DFT results

- orthorhombic ZnSc2In (Pmmm, no. 47): DFT (PBEsol) ω_p ∥ c 2.772 eV, (ρλ)_avg over directions 18.71 10⁻¹⁶ Ω m², (ρλ)_ab 18.02 10⁻¹⁶ Ω m², c-axis resistivity–mean free path product 20.25 10⁻¹⁶ Ω m², ν_VRH 0.274, polycrystalline longitudinal sound velocity 4.874 km/s
- orthorhombic AgHg2BSe2S2 (Pmn2_1, no. 31): SevenNet-l3i5 (machine-learned potential) (remark: without LO-TO splitting) maximum zone-center phonon frequency (no LO-TO splitting) 610 cm^-1
- rhombohedral Ca2LaNbO6 (R3, no. 146), at 4 GPa: HSE06+BSE (remark: doubtful) binding energy of the first direct exciton 1.099 eV, energy of the first bright exciton 4.490 eV, refractive index at λ = 589 nm from the Bethe–Salpeter equation 2.153
- tetragonal Ba3Bi2O5Se (P4/mmm, no. 123), using the Ba3In2O5Se cell parameters: evGW@r2SCAN computed direct band gap 2.221 eV
- trigonal HfTi4VN6 (P3m1, no. 156): N12 near-Fermi-level density of states (DOS, window half-width ≈ 0.4 eV) 0.499 states/eV per atom
- MgIrZn2 (I-4m2): PET-OMat-S (machine-learned potential) E_form -0.3 eV per atom
- tetragonal Pt4Pd3In (I4/mmm, no. 139): r2SCAN meta-GGA near-Fermi-level density of states (DOS, window half-width ≈ 0.2 eV) 1.190 states/eV per atom
- trigonal Zr3NbGa2N2 (P3m1, no. 156), using the Ti3NbGa2N2 cell parameters: BEEF-vdW near-Fermi-level density of states (DOS, window half-width ≈ 0.2 eV) 0.420 states/eV per atom
- WV2S6 (R-3): r2SCAN+rVV10 average volume per atom 17 Å³ per atom
- BaIn2SnO6 (R3): DFT-LDA conduction-band effective mass 0.20 m₀
- tetragonal Ir3Ga2Al (P4/mmm, no. 123): DFT (PBEsol) (remark: without LO-TO splitting) maximum zone-center phonon frequency (no LO-TO splitting) 376 cm^-1
- trigonal ordered GaP0.25As0.25Sb0.5 (P3m1, no. 156): PET-OMat-S (machine-learned potential) softest optical mode frequency at q = 0 (negative if unstable) 35.02 cm^-1, average lattice thermal conductivity at 300 K 12.43 W/m-K, in-plane (⊥ c) lattice thermal conductivity at 300 K 14.10 W/m-K, c-axis component of the lattice thermal conductivity tensor at 300 K 9.072 W/m-K, orientation-averaged phonon thermal conductivity at 300 K for isotopically pure material 12.62 W/m-K
- ScZrCu2 (P4mm): r2SCAN+SOC average volume per atom 17 Å³ per atom
- rhombohedral TaWMoC3 (R3, no. 146): DFT-LDA computed bandgap 0.0 eV
- orthorhombic HfSi3C4 (Amm2, no. 38): GFN1-xTB (tight binding) (remark: doubtful) hole effective mass (harmonic mean over directions) 2.494 m₀
- cubic BAsO4 (F-43m, no. 216), using the BNbO4 cell parameters: HISS+SOC computed bandgap 4.7 eV
- trigonal Cd5PbSe4Te2 (P3m1, no. 156): r2SCAN-L average volume per atom 33 Å³ per atom
- LaCuSi (P-6m2): r2SCAN meta-GGA basal-plane ρ_e-ph at 300 K 51.34 μΩ cm, phonon-limited electrical resistivity ρ_c at 300 K 159.5 μΩ cm, λ_e-ph 0.426, average distance an electron travels between collisions at 300 K 5.836 nm
- tetragonal NaCuC2 (P4/mmm, no. 123), under biaxial strain of -2% in the (110) plane: vdW-DF-cx E_strained − E_unstrained 11.44 meV/atom, half-trace of the in-plane stress tensor (compression negative) -5.481 GPa
- trigonal NbW4Mo (P3m1, no. 156): DFT (PBEsol) bulk modulus K 291 GPa
- rhombohedral ordered Ge2.5Si0.5N4 (R-3m, no. 166): M11-L hole effective mass (harmonic mean over directions) 0.859 m₀
- tetragonal CsLiHgS2 (I-4m2, no. 119): mTASK conduction-band effective mass 0.38 m₀
- hexagonal SrHfCu4Al2 (P-6m2, no. 187): r2SCAN meta-GGA ρ(300 K) 26 μΩ cm
- rhombohedral Sr2BiSbO6 (R-3, no. 148), at 8 GPa: DD-RSH-CAM computed bandgap 4.3 eV
- BaSrAg2PAs (Imm2): HISS hole effective mass (harmonic mean over directions) 0.129 m₀, enthalpy of mixing ΔH_mix from the P-6m2 end members Sr2Ag2PAs and Ba2Ag2PAs 9.404 meV/atom
- CaTiF6 (Fm-3m): DFT-LDA average volume per atom 17 Å³ per atom; vs observed: CaTiF6 (R-3m): volume 16.99 Å³/atom (diffraction)
- hexagonal CsBr (P6_3/mmc, no. 194), input structure in space group P63/mmc: PET-OMAD-S (machine-learned potential) elastic Debye temperature θ_D 101.4 K; vs observed: CsBr (Pm-3m): Debye temperature 145 K (single crystal)
- rhombohedral TaSe2 (R-3m, no. 166), -2.25% [11-20] uniaxial strain, lateral dimensions fixed: N12 near-Fermi-level density of states (DOS, window half-width ≈ 0.2 eV) 0.536 states/eV per atom, Fermi velocity averaged over the Fermi surface 5.100 10⁵ m/s
- orthorhombic ordered W0.8Mo0.2 (Fmmm, no. 69): HSE06 hybrid DFT near-Fermi-level density of states (DOS, window half-width ≈ 0.2 eV) 0.352 states/eV per atom
- tetragonal Nb3W2Al (P4/mmm, no. 123): DFT (PBEsol) average volume per atom 17 Å³ per atom
- Li3Cr2MoO6 (C2/m): r2SCAN meta-GGA (remark: doubtful) average distance between Mo and its 6 nearest neighbours 2.110 Å, average distance between Cr and its 6 nearest neighbours 2.002 Å
- cubic RbKO (F-43m, no. 216): HSE06 hybrid DFT strong optical absorption onset E_onset at 10 μm⁻¹ 4.259 eV, optical reflectance for 589 nm light 7.343 %, refractive index at 589 nm 1.743, k at 589 nm 0.000, refractive index at 193 nm 1.781, k at 193 nm 0.074